First-principles data

| crystal | symmetry | case | functional | remark | result | measured |
|---|---|---|---|---|---|---|
| Al4CuRh | I422 | +3.6% uniaxial deformation along [001] | revPBE | doubtful | density of states N(E) averaged over approximately E_F ± 0.2 eV 0.376 states/eV per atom | - |
| ordered Si0.5Sn0.5 | P63mc | - | DFT (PBEsol) | doubtful: the gap is so narrow that the bands may be crossed or inverted | calculated bandgap 0.12 eV | - |
| Al2Ni6Y3 | Im-3m | - | DFT (PBE) | - | largest on-site spin moment 0.000 Bohr magnetons | - |
| Sc2Al2C2Sn | R3m | - | DFT (PBEsol) | - | average volume per atom 17.1 Å3/atom | - |
| ordered GaTe0.5Se0.5 | R3m | +2.25% uniaxial deformation along [1-100] | PET-OMat-S+D3(BJ) (machine-learned potential) | - | minimum optical phonon frequency ω_min at the Γ point (imaginary modes negative) 45.35 cm^-1 | - |
| ordered MoS0.5SeTe0.5 | P3m1 | (0001)-plane biaxial strain: +1.5%, cell clamped out of plane | rSCAN | - | direction-averaged hole mass m_h (harmonic mean) 0.875 m_0 | - |
| ordered Zr0.5Ti0.5Si | Pmn21 | - | DFT (PBEsol) | - | density of states N(E) averaged over approximately E_F ± 0.2 eV 0.293 states/eV per atom | - |
| TiNbSi2 | Immm | -1.2% uniaxial strain along [010] | DFT (PBEsol) | without LO-TO splitting | ω_max(Γ) 387 cm^-1 | - |
| Ga3N2As | Imm2 | - | DFT (PBE) | - | crystallographic density D_x 5.744 g cm⁻³; mean nearest-neighbor separation 2.061 Å; a-axis length 3.482 Å; cell length b 10.51 Å; cell length c 4.930 Å; mean bond length between the N site and its 4 nearest neighbours 2.029 Å | - |
| FeScGe | P-62m | ferromagnetic | DFT (PBE) | - | density of states N(E) averaged over approximately E_F ± 0.4 eV 0.954 states/eV per atom; degree of spin polarisation around E_F -44.32 %; largest on-site spin moment 2.005 Bohr magnetons | FeScGe (hexagonal Fe2P-type, P-62m): ordered moment = 0.53 μB (single crystal, for Fe, 4 K, single-crystal neutron diffraction) |
| LuYLa2O6 | Pm | - | B3LYP | - | calculated bandgap 5.56 eV | - |
| zinc silicon nitride | P3m1 | (0001)-plane biaxial strain: +2.4% | DFT (PBEsol) | - | ΔE vs. the undeformed cell 14.24 meV per atom; average in-plane stress (tensile positive) 8.908 GPa | - |
| ordered GaSb0.25P0.75 | P-43m | - | revPBE+D3 | - | average volume per atom 22.9 Å3/atom | - |
| ordered Ge0.25Si0.75 | P3 | - | mBJ | - | direction-averaged hole mass m_h (harmonic mean) 0.258 m_0 | - |
| ordered PbZr0.5Ti0.5O3 | P4/mmm | - | DFT (r2SCAN) | - | average volume per atom 13.3 Å3/atom | - |
| tantalum disilicide | Fddd | - | DFT (PBE) | - | average volume per atom 14.8 Å3/atom | TaSi2 (P6422): volume = 14.47 Å³/atom (diffraction) |
| Al2Co9Ir | P-3m1 | pressure: 2.5 GPa | SevenNet-l3i5 (machine-learned potential) | - | average volume per atom 11.4 Å3/atom | - |
| MgZnSe2 | P3m1 | +0.75% uniaxial strain along [11-20] | DFT (PBE) | without LO-TO splitting | ω_max(Γ) 281 cm^-1 | - |
| TaAsCl | P-6m2 | P-6m2-ordered, unlike-pair fraction 0% | PET-OMat-S (machine-learned potential) | doubtful: it includes the strain energy of another functional's geometry | formation energy from the elements -0.56 eV atom⁻¹ | - |
| Ga2InBAs4 | Pm | +2.4% biaxial strain in the (001) plane | GFN1-xTB (tight binding) | - | ΔE vs. the undeformed cell 9.478 meV per atom; average in-plane stress (tensile positive) 2.932 GPa | - |
| Y2LuLaO6 | Pm | -3% uniaxial deformation along [010] | hybrid DFT (HSE06) | - | calculated E_g (direct) 5.329 eV | - |
| Co2FeMn | P2/m | - | DFT (PBEsol) | - | shortest bond length from Fe to its first coordination sphere 2.405 Å; longest Fe–neighbour distance in the first coordination sphere 2.430 Å | - |
| hexagonal vanadium diboride | - | -0.8% uniaxial deformation along [1-100] | DFT (PBEsol) | without LO-TO splitting | ω_max(Γ) 960 cm^-1 | - |
| wurtzite ZnO | P63mc | at 10 GPa | DFT (LDA) | - | calculated E_g (direct) 0.826 eV | ZnO (wurtzite, P63mc) at ambient pressure: band gap = 3.37 eV (bulk) |